First-principles data

When Cd3 Te5 Zn2 [R3m, no. 160] (under uniaxial strain of -1.5% in the [112̄0] direction) is calculated with optB88-vdW, the computed electronic band gap is 0.5 eV. Experimentally, Zn0.40Cd0.60Te (alloy, F-43m) has a band gap of 1.84 eV (film, 4.5 K, exciton photoluminescence plus binding energy).